r2SCAN's bands fitted to HSE06's (with spin-orbit coupling) run on Li₂SnS₃ [C2/c, No. 15] finished: energy gap E_g of the band structure used, at the HSE06+SOC level = 2.30 eV
GW (G0W0 from r2SCAN) run on olivine-type BeAl₂O₄ finished: calculated band gap E_g = 9.98 eV; vs lab value: band gap 9.0 eV (single crystal, 300 K, estimate from VUV reflection and luminescence excitation spectra)
r2SCAN run on Gd₂O₂Se [P3̄m1, No. 164] finished: mass per unit volume = 7.83 g/cm3, energy above the convex hull of competing phases = -105 meV per atom, cohesive energy = 6.59 eV atom⁻¹
r2SCAN run on Sc5Ru3 [P63/mcm] finished: B_0 = 105 GPa
r2SCAN, for the best-conducting or the mean polarisation run on Sr₄PtCu₃ [Pmm2, No. 25] finished: lowest plasmon energy for the most conductive or the average polarisation = 6.52 eV
Boltzmann equation in r2SCAN+U+rVV10 run on RhBr3 [Pnma] finished: relative contribution of phonon coherences to the lattice thermal conductivity at room temperature (BTE, r2SCAN+U) = 1.75 %, lattice thermal conductivity along the least conductive direction at room temperature (BTE, r2SCAN+U) = 0.56 W/(m K), κ_L,max/κ_L,min at room temperature from the r²SCAN+U phonon BTE = 25.88, mean phonon Γ/ω at room temperature (r2SCAN+U BTE) = 1.10 %, directionally averaged lattice thermal conductivity κ_lat at room temperature from r2SCAN+U with van der Waals corrections = 5.19 W/(m K)
Boltzmann equation in r2SCAN+rVV10 run on CdBeSe₂ [Pna2₁, No. 33] finished: off-diagonal share of the phonon thermal conductivity at room temperature (r2SCAN including dispersion interactions) = 1.79 %, κ_L,max/κ_L,min at room temperature (r2SCAN, BTE) = 1.19, lowest directional κ_L at room temperature (r2SCAN, phonon BTE) = 5.97 W/(m K), mode-averaged phonon linewidth normalized by frequency at room temperature in r2SCAN with van der Waals corrections = 0.9 %, average lattice thermal conductivity at room temperature from the Boltzmann transport equation with r2SCAN = 6.55 W/(m K)
r2SCAN, from the Fermi surface run on Hf₃B₄ [Immm, No. 71] finished: average plasma frequency = 4.36 eV
r2SCAN+U run on rock salt MnO [Fm3̄m, No. 225], (100) face finished: ionisation energy = 4.28 eV
a fit to the RPA's screening (on r2SCAN's bands) run on ordered Cd₀.₂Zn₀.₈Se [I4̄m2, No. 119] finished: screening parameter = 1.21 Å⁻¹
HSE06 run on SrMgCrF7 [P21/c] finished: Λ_50 at room temperature (phonon BTE, HSE06) = 2.5 nm, relative contribution of four-phonon processes to the scattering of heat-carrying modes at room temperature, from the Boltzmann transport equation with HSE06 = 17.0 %
r2SCANh run on Bi2Mo2O9 [Pbcn] finished: calculated band gap E_g = 3.36 eV; vs lab value: Bi2Mo2O9 (P21/c): optical gap 2.7 eV (direct transition assumed, diffuse reflectance Tauc plot)
r2SCAN run on double perovskite Sr₂AlNbO₆, (100) face finished: surface energy γ = 1.38 J m⁻²
r2SCAN, from the Fermi surface run on Hf₃Ge₂ [P4/mbm, No. 127] finished: average plasma frequency = 3.45 eV
r2SCAN+rVV10 run on NaZn₂InTe₄ [I4̄2m, No. 121] finished: calculated minimum direct band gap = 1.48 eV
anisotropic Eliashberg theory in r2SCAN run on Sc₈ZrN₆ [R3̄, No. 148] finished: superconducting transition temperature from anisotropic Eliashberg theory in r2SCAN, including any correction for spin-orbit coupling = 0.0 K
a learned potential, harmonic, on a structure that the potential relaxed and DFT didn't run on BaIr₂B₂ [I4/mmm, No. 139] finished: lowest Γ-point optical phonon frequency from a machine-learned potential (negative if imaginary) = 81 1/cm, maximum phonon frequency at Γ from a machine-learned interatomic potential (no NAC) = 586 1/cm, lowest cell-doubling zone-boundary phonon frequency (MLIP, imaginary modes shown as negative) = 42 1/cm, most negative phonon frequency (MLIP, 0 if no imaginary modes) = 0 1/cm, upper limit of the phonon spectrum predicted by an ML potential = 679 1/cm, MLIP-predicted mean phonon wavenumber = 286 1/cm
r2SCAN+rVV10 run on antiperovskite Ti₃InN finished: magnetic moment = 0.00 μB/atom
r2SCAN+U run on Li₅VSi₂O₈ [C2, No. 5] finished: E_f = -2.67 eV atom⁻¹
r2SCAN+rVV10 run on CsAgCl4 [C2/c] finished: mass per unit volume = 3.62 g/cm3, energy above the convex hull of competing phases = 55 meV per atom, cohesive energy = 2.69 eV atom⁻¹
G0W0 from r2SCAN, with spin-orbit coupling where it matters, averaged at 300 K, over all directions run on ordered CdTe₀.₂₅Se₀.₇₅ [I4̄2m, No. 121], start: r²SCAN, carriers: electrons finished: ⟨m_e*⟩ (G₀W₀) = 0.111 m_e
r2SCAN run on GaAl₂N₃ [Cm, No. 8], (010) face finished: surface energy γ = 2.31 J m⁻²
r2SCAN+rVV10 run on CsNa2P [Pmmn] finished: E_f = -0.43 eV atom⁻¹
HSE06 run on ordered Cd₀.₂₅Zn₀.₇₅S [Pmn2₁, No. 31] finished: magnetic moment = 0.00 μB/atom
r2SCAN+rVV10 run on CuZn₂InSe₄ [I4̄2m, No. 121] finished: mass per unit volume = 5.57 g/cm3, energy above the convex hull of competing phases = 5 meV per atom, cohesive energy = 3.30 eV atom⁻¹
r2SCAN run on TbPdSb₂ [P4/nmm, No. 129] (remark: 4f moments left out) finished: magnetic moment = 0.00 μB/atom
r2SCAN run on R-Nb₂O₅, (111) face finished: surface energy γ = 0.81 J m⁻²
r2SCAN+rVV10 run on CuInSnSe4 [I-4] finished: magnetic moment = 0.00 μB/atom
r2SCAN+rVV10 run on Ge₂AsTe₆ [C2/c, No. 15], (201̄) face finished: E_vac − E_F = 5.00 eV
strained cells' levels (r2SCAN, without spin-orbit coupling) run on ordered Ga₀.₅Al₀.₅N [P3m1, No. 156] finished: hole deformation potential = 3.3 eV
r2SCAN run on Sr3Nb2O7 [Cmcm] finished: mean atomic volume = 14.0 Å^3/atom
r2SCAN+U run on double perovskite Ba₂MnMoO₆ finished: mass per unit volume = 6.28 g/cm3, energy above the convex hull of competing phases = -37 meV per atom